a search for surface states (r²SCAN) predicts that double perovskite Ba2YSbO6 [Fm-3m] has a calculated extent of unoccupied surface states into the band gap of 1.87 eV, a calculated energy by which filled surface states extend into the bandgap of 0.44 eV and a calculated portion of the bandgap spanned by surface states of 2.30 eV. r2SCAN meta-GGA predicts that Mo2AlGe3 [P1, #1] has a theoretical density of 8.09 g/cc, a decomposition energy ΔEd (compound minus competing phases) of 16 meV per atom, a cohesive energy of 4.60 eV atom⁻¹ and a DOS at EF of 0.31 per eV per atom. the study of adsorption in HSE06 (starting from r²SCAN's structures) predicts that the (010) face of VAlB [Cmcm, #63] has an O adsorption energy (HSE06) of -1.269 eV. r2SCAN meta-GGA predicts that a H interstitial in RbFe2P2 [I4/mmm, #139] (remark: may include the filling of a band) has a binding energy of a single interstitial H atom of -0.45 eV. HSE06 hybrid DFT gives Eu2MgGa3 [Cm, #8] a mean atomic volume of 25 A^3/atom. r2SCAN meta-GGA gives the (11-1) surface of Ag2HgGeSeS3 [Cm] a surface energy per unit area of 0.3 J/m2. HSE06 hybrid DFT predicts that Ca3PbTi4O12 [Pm, #6] has a calculated minimum direct energy gap of 3.06 eV. r²SCAN+rVV10 predicts that the (201) face of Sc4Te4Se [C2/m, #12] has a surface energy per unit area of 0.6 J/m2. r2SCAN meta-GGA gives BaAg2GeTe4 [I-42m] an E_f of -0.6 eV atom⁻¹. DFT (PBEsol) predicts that Nb2GeC MAX phase has a net spin moment of 0.0 μB/atom. r2SCAN meta-GGA gives the (1-10) surface of Y6Bi17FeO36 [P1] a surface energy per unit area of 0.4 J/m2. r2SCAN meta-GGA predicts that Mg6FeO8 [Fm-3m, #225] has a theoretical density of 3.72 g/cc, a decomposition energy ΔEd (compound minus competing phases) of 20 meV per atom and a cohesive energy of 5.17 eV atom⁻¹. r2SCAN meta-GGA gives Cu3VSe2S2 [Cmm2] a theoretical density of 4.68 g/cc, a decomposition energy ΔEd (compound minus competing phases) of -1 meV per atom and a cohesive energy of 4.06 eV atom⁻¹. r²SCAN+rVV10 gives CuAlTeS [Cc, #9] a total (electronic + ionic) dielectric constant ε0 for screening of a point charge of 9.5. the study of doping limits (r²SCAN, against HSE06's band edges) predicts that KMgSb [P4/nmm] has a depth of the n-type pinning level below the bottom of the conduction band of -0.121 eV and a p-type pinning energy relative to the VBM of -0.59 eV. r²SCAN+U+rVV10 predicts that the (001) face of Cu2MgO4 [I4_1/amd, #141] has an ionization potential (IP) of 6.1 eV. As measured, RbNaS (P4/nmm) has a volume of 27.78 Å³/atom (diffraction). r²SCAN+rVV10 gives RbNaS [P4/nmm, #129] a mean atomic volume of 27 A^3/atom. r2SCAN meta-GGA gives SrCu2O2 [I4_1/amd, #141] (remark: without LO-TO splitting) a top zone-centre optical mode of 609 cm⁻¹. r2SCAN meta-GGA gives full-Heusler Fe2TaGa a calculated band-gap energy of 0.0 eV. the study of adsorption in the RPA (on RPBE's orbitals and structures) gives the (0001) face of SmMgPd [P-62m, #189] a RPA energy of H at the top site relative to its most stable non-top site of 0.68 eV. r²SCAN+rVV10 predicts that the (13-3) face of Mg2HgTe3 [Cc, #9] has a surface energy per unit area of 0.4 J/m2. RPBE predicts that Cu6Si [R-3m] has an adsorption energy of atomic hydrogen at the GGA-RPBE level of -0.08 eV. r²SCAN+rVV10 predicts that the (111) surface of Pt5B2 [C2/c] has an E_vac − EF of 5.3 eV. HSE06 hybrid DFT predicts that MgZn2As2 [P-3m1, #164] has a calculated minimum direct energy gap of 1.60 eV and a calculated E_gap with SO coupling of 0.59 eV.